formula  symmetry  functional  result  measured
KBiS2  P-3m1  HSE06  theoretical minimum vertical band gap 2.458 eV; median optical transition energy E_med 4.921 eV  KBiS2 (alloy, Fm-3m): band gap 1.23 eV (diffuse reflectance)
TaF4  I4/mmm  MS0  electronic DOS in a window of about ±0.4 eV centered on the Fermi energy 0.516 states/eV per atom  -
orthorhombic ScIr2RhB2  Cmmm, no. 65  HSE06  electronic DOS in a window of about ±0.2 eV centered on the Fermi energy 0.236 states/eV per atom  -
Nb2TaMo2  I4/mmm  HSE03  theoretical band gap 0.0 eV  -